Within DFT (LDA), trigonal ordered In₀.₅Ga₀.₅As₀.₇₅Sb₀.₂₅ (P3m1, trigonal) is found to have a formation energy per atom of -0.16 eV per atom.
cubic OSc₃Zr (Pm3̄m, cubic) (cell parameters taken from Y₃ZrO) was studied in DFT-PBEsol, where its density of states N(E) averaged over approximately E_F ± 0.2 eV equals 1.777 states/eV per atom.
tetragonal ordered Mg₁.₅Cd₁.₅Pt₂Au (I4/mmm, tetragonal) was studied in DFT (r2SCAN), where its crystallographic density D_x equals 12.96 g cm⁻³, its ⟨d_NN⟩ equals 2.791 Å, its lattice constant a equals 4.223 Å, its unit-cell parameter c equals 22.77 Å, its mean nearest-neighbour (NN) distance of magnesium for a coordination number of 12 equals 2.889 Å and its mean nearest-neighbour (NN) distance of cadmium for a coordination number of 12 equals 2.888 Å.
Cu2GeSe3 (Cmc21) was studied in PET-MAD-S 1.6 (machine-learned potential), where its volume equals 21.6 Å³/atom. Experiment gives Cu2GeSe3 (Cc) a volume of 21.48 Å³/atom (293 K, diffraction).
MgMn2Hg2Te5 (Imm2) was studied in DFT-PBEsol (remark: not the ground state), where its net magnetic moment μ equals 1.00 μB/atom.
rhombohedral ordered Sc₀.₅Ga₀.₅N (R3̄m, rhombohedral) (uniaxial strain ε = +2% along [0001]) was studied in DFT-PBEsol, where its strain-induced change in total energy equals 4.902 meV per atom and its uniaxial stress (+ tensile, − compressive) equals 7.800 GPa.
Within LC-ωPBE+SOC, hexagonal In₂O₃ (P6₃/mmc, hexagonal) (2 GPa) is found to have a calculated bandgap of 7.68 eV. When In2O3 (cubic, Ia-3) at ambient pressure is measured, the band gap is 2.8 eV (direct).
Within hybrid DFT (HSE06), MnO (Cmc21) (remark: doubtful: it relaxed to a cell whose proportions differ from the given one's by over 8%) is found to have a volume of 13.2 Å³/atom. Measurements on MnO (Fm-3m) find a volume of 10.96 Å³/atom (diffraction).
Within OFR2, hexagonal BaCdGe (P6₃/mmc, hexagonal) is found to have a calculated bandgap of 0.00 eV.
Within hybrid DFT (HSE06), tetragonal Ba₄LiZn (P4/mmm, tetragonal) is found to have a volume of 48.1 Å³/atom.
Within DFT-PBEsol, AuSnSb2 (Cmmm) (at 2 GPa) is found to have an average Fermi velocity of 9.561 10⁵ m/s.
Within hybrid DFT (HSE06), monoclinic Ag₂CdS₂Se₂Si (Pc, monoclinic) is found to have a calculated bandgap of 1.84 eV.